Measurements on Ba3SiO (orthorhombic inverse perovskite, Pnma) find a band gap of 0.62 eV (ceramic, 300 K, diffuse reflectance). With HSE06 hybrid DFT, we obtain for Ba3SiO [Imma] a theoretical band gap Eg of 0.38 eV. Calculations on Nb8V [I4/mmm] with SCAN+rVV10 yield a theoretical band gap Eg of 0.00 eV. Calculations on Ni2Ge [P63/mmc] (+1% biaxial strain in the (0001) plane) with MS-PBEl yield a theoretical band gap Eg of 0.00 eV. Calculations on Mg2Cd5STe6 [R3m] with B3LYP+SOC yield a theoretical band gap Eg of 1.11 eV. Calculations on ScGa2AlO6 [R-3] with r2SCAN meta-GGA yield a theoretical band gap Eg of 4.52 eV. Calculations on BeZn3S4 [Amm2] with r2SCAN meta-GGA yield a theoretical band gap Eg of 3.24 eV. Calculations on Mg6In2O [P4/mmm] with HSE06 hybrid DFT yield a theoretical band gap Eg of 0.00 eV. With PBEsol0, we obtain for CsSnBr3 [I4/mcm] a theoretical band gap Eg of 1.51 eV. With DFT-LDA, we obtain for Hf3NbCN3 [Amm2] a theoretical band gap Eg of 0.00 eV. Calculations on Ba4Mg4CuAg3 [I4mm] with rVV10 yield a theoretical band gap Eg of 0.00 eV. Calculations on MgNiO2 [Pmmm] (uniaxial strain ∥ [001]: -4.5%) with TASK yield a theoretical band gap Eg of 2.13 eV. Calculations on SnB2TiS6 [R-3] (-0.5% biaxial strain in the (0001) plane) with HSEsol yield a theoretical band gap Eg of 0.79 eV. Calculations on Zn8SeTe7 [P3m1] with DD-r²SCANH yield a theoretical band gap Eg of 1.91 eV. Calculations on MgZn3Se3Te [R3m] with r²SCANh yield a theoretical band gap Eg of 1.79 eV. With HSE06 hybrid DFT, we obtain for Ti7Au [P4/mmm] a theoretical band gap Eg of 0.00 eV. With DD-RSH-CAM+SOC, we obtain for KTl2AlF6 [Fm-3m] a theoretical band gap Eg of 7.76 eV.